r²SCAN run on Al1 Au2 Ga1 Sr1 (P4/nmm) finished: states at the Fermi level = 0.46 per eV per atom
r²SCAN run on Ag5 Cu1 (C2/m) finished: resistivity times mean free path along worst axis = 9.19 ×10⁻¹⁶ Ω m²
r2SCAN+rVV10 run on Bi1 Br1 Cd1 Se2 (C2/m) finished: volume = 27.2 Å³ per atom [experimental value: Bi1 Br1 Cd1 Se2 (Pnma): volume 27.14 Å³/atom (293 K, diffraction)]
r²SCAN run on Ca1 Pd2 Sr1 Zn2 (P-3m1) finished: mean Bader basin volume (Sr) = 20.2 Å³, mean Bader basin volume (Ca) = 13.8 Å³, mean Bader basin volume (Pd) = 29.4 Å³, mean Bader basin volume (Zn) = 20.7 Å³
r²SCAN run on Mo5B2P (I4/mcm) finished: mean Bader basin volume (Mo) = 13.3 Å³, mean Bader basin volume (B) = 8.9 Å³, mean Bader basin volume (P) = 14.8 Å³
r²SCAN run on Bi1 Ge1 Na1 O4 (Pnma) finished: volume = 14.6 Å³ per atom
r²SCAN run on Li1 O8 Rh1 S2 (C2/m) finished: field gradient Vzz (Li) = -0.149 ×10²¹ V/m², field gradient's asymmetry (Li) = 0.02, quadrupole coupling size (Li) = 0.144 MHz, highest NQR line (Li) = 0.072 MHz, field gradient Vzz (Rh) = 1.98 ×10²¹ V/m², field gradient's asymmetry (Rh) = 0.91
r²SCAN run on Hf2 Ti1 (Pnma) finished: states at Fermi level with spin-orbit coupling = 0.83 per eV per atom, cohesive energy with spin-orbit coupling = 5.55 eV/atom
r²SCAN run on La3Mg2Ga (P-3m1) finished: reflectance (450 nm) = 58 %, reflectance (550 nm) = 61 %, reflectance (633 nm) = 57 %, reflectance (650 nm) = 57 %
r²SCAN run on In1 Pd1 Ru1 Sc1 (F-43m) (remark: metallic, and in good metals electrons carry most of the heat) finished: bulk over shear modulus = 2.35, longitudinal sound speed = 5.13 km/s, transverse sound speed = 2.68 km/s, mean sound speed = 2.99 km/s, Debye temperature = 349 K, minimum lattice thermal conductivity = 0.89 W/(m K)
r²SCAN run on C15H17N3O2 (P2_1) finished: r2SCAN gap without the coupling = 3.40 eV
r²SCAN run on Sr2MgIn (Cmcm) finished: nearest neighbours (Mg–In) = 2.97 Å, nearest neighbours (Sr–In) = 3.54 Å